Computed values

Crystal & Space group & System & Method & Remark & Result & measured \\
\hline
Nb6VPt & I4/mmm & (100) surface, 4.6 Å film & r²SCAN & doubtful & electronic DOS in a window of about ±0.2 eV centered on the Fermi energy 1.245 states/eV per atom & - \\
Al5P2As2Sb (010) surface & Cm & 6.0 Å film & HSE12s & - & calculated energy gap 0.84 eV & - \\
Ti3Ir intermetallic & Fm-3m & - & PBEsol & - & cell volume per atom 15.0 Å³ per atom & Ti3Ir (Pm-3n): volume 15.64 Å³/atom (diffraction) \\
platinum gallium phosphide Pt5GaP & P4/mmm & neutral interstitial Pt, 28-atom cell & PBEsol & - & electronic DOS in a window of about ±0.4 eV centered on the Fermi energy 0.341 states/eV per atom & - \\
lead titanium oxide Pb2Ti3O8 & C2/m & - & r2SCAN+rVV10 & - & CBM effective mass 1.42 mₑ & - \\
Ta2Al & I41/amd & (001) surface, 6.5 Å film & r²SCAN & - & work function 4.60 eV & - \\
Cd4ZnSeTe4 (11-20) surface & R3m & 6.7 Å film & HSE06 & - & calculated energy gap 2.28 eV & - \\
vanadium hafnium tantalum carbide VHf2TaC4 & R-3m & neutral vanadium monovacancy, 32-atom cell & HSE06 & - & electronic DOS in a window of about ±0.4 eV centered on the Fermi energy 0.208 states/eV per atom & - \\
Pd6Ge2Sb & P-62m & (10-10) surface, 12.3 Å film & optB88-vdW & - & work function 4.55 eV & - \\
CuAl5 intermetallic & P4/mmm & - & r²SCAN & - & cell volume per atom 15.0 Å³ per atom & - \\
Co6CuPd & Pmm2 & - & r²SCAN & - & net spin moment 1.40 μ_B/atom & - \\
Ba2SrMg intermetallic & P4mm & - & r²SCAN & - & lattice parameter along the a axis 4.327 Å; lattice parameter c 11.14 Å & - \\
SrRu2GeP & I4mm & substitutional Fe on the Ru site, 1 in 10 & PBEsol & - & electronic DOS in a window of about ±0.4 eV centered on the Fermi energy 0.493 states/eV per atom & - \\
lithium barium niobium oxide Li2BaNb2O7 & I4/mmm & neutral antisite Nb on the Li sublattice, 24-atom cell, from the pure elements & SevenNet-0+D3(BJ) (machine-learned potential) & - & E_form 1.35 eV & - \\
BaRh2In5 & Immm & (010) surface, 19.5 Å film & r2SCAN+SOC & - & work function 3.69 eV & - \\
tantalum rhenium selenide Ta3ReSe8 & Imm2 & - & rVV10 & - & electronic DOS in a window of about ±0.4 eV centered on the Fermi energy 0.407 states/eV per atom & - \\
RbCuFCl2 & I4/mcm & - & r2SCAN+D4 & - & cell volume per atom 21.1 Å³ per atom & - \\
ScNiZn4 intermetallic & Pmma & - & LDA & - & electronic DOS in a window of about ±0.4 eV centered on the Fermi energy 0.504 states/eV per atom & - \\
Cu2ZnAlTe4 & I-42m & neutral Al vacancy, 32-atom cell, from the pure elements & PBEsol & - & E_form 2.52 eV & - \\
NbMo3Ir6Co6 intermetallic & Imm2 & - & r²SCAN & - & formation energy per atom -0.22 eV per atom & - \\
Ti2Pd3Ag intermetallic & P4/mmm & (110) surface, 8.0 Å film & PBEsol & - & mean NN distance 2.658 Å; slab thickness between the outermost nuclei 6.063 Å; shortest interatomic distance 2.577 Å & - \\
TiW4 intermetallic & I4/m & - & PBEsol & - & formation energy per atom -0.09 eV per atom & - \\
CaMgP2Te6 & R3 & - & HSE06+D3 & - & calculated energy gap 2.08 eV & - \\
MgCd3SeTe3 & Amm2 & substitutional Cl on the Se site, 1 in 4 & SOGGA11 & doubtful: it includes the strain energy of another functional's geometry & ΔE_sub 1.00 eV & - \\